First-principles data

* beta-Ca$_3$Al$_2$N$_4$: HSE06 hybrid DFT calculated minimum direct energy gap 3.75 eV
* V2O5 in C2/m: r2SCAN meta-GGA electronic part of the relative permittivity at the r²SCAN level 4.69; vs lab value: V2O5 (Pmmn): electronic permittivity = 4
* AcB6 in Pm-3m: r2SCAN meta-GGA density ρ 6.53 g cm⁻³, energy above the convex hull of competing phases -264 meV/atom, cohesive energy E$_c$ 6.42 eV/atom, DOS(E$_F$) 0.10 per eV per atom
* potassium lead vanadium oxide (KPbVO$_4$) in P2$_1$, NSP calculation: r2SCAN meta-GGA formation enthalpy -2.2 eV/atom
* FeVOF$_5$ in P2$_1$: GGA-PBE largest local moment 3.67 μB, μ_0M_s 0.41 T, unsigned degree of spin polarisation at E$_F$ 100 %, energy of the lowest non-ferromagnetic order relative to the ferromagnetic state 44.5 meV per magnetic atom
* skutterudite cobalt triarsenide in Im$\bar{3}$: r2SCAN meta-GGA modulus of rigidity 97.1 GPa, Young's modulus 231 GPa
* ZrAl2Si in I4/mmm: GGA-PBE average volume per atom 17 Å^3/atom
* cesium copper gold antimonide (Cs$_4$CuAuSb$_2$) in C2/m: HSE06 hybrid DFT calculated minimum direct energy gap 1.92 eV
* HgSiO2 in Fd-3m: r2SCAN meta-GGA density ρ 7.95 g cm⁻³, energy above the convex hull of competing phases 237 meV/atom, cohesive energy E$_c$ 4.73 eV/atom
* La$_3$AcN$_2$Te$_3$ in Cm: r²SCANh formation enthalpy -1.9 eV/atom
* cobalt gallium aluminum oxide (CoGaAlO$_4$) in Imma: r²SCAN+U density ρ 5.23 g cm⁻³, energy above the convex hull of competing phases 7 meV/atom
* DyAuAl in Pnma: r2SCAN meta-GGA density ρ 10.40 g cm⁻³, energy above the convex hull of competing phases -49 meV/atom, DOS(E$_F$) 0.49 per eV per atom
* Sr2MgReO6 in I4/m: GGA-PBE average volume per atom 13 Å^3/atom; vs lab value: Sr2MgReO6 (I4/mmm): volume = 12.30 Å³/atom (diffraction)
* calcium iron oxide (CaFe$_3$O$_5$) in Cmcm: r²SCAN+U+rVV10 formation enthalpy -2.0 eV/atom
* lead zinc tungstate in I4mm: r²SCAN+rVV10 formation enthalpy -1.8 eV/atom
* LuAuP in P63/mmc: r2SCAN meta-GGA density ρ 11.41 g cm⁻³, cohesive energy E$_c$ 4.67 eV/atom, DOS(E$_F$) 0.048 per eV per atom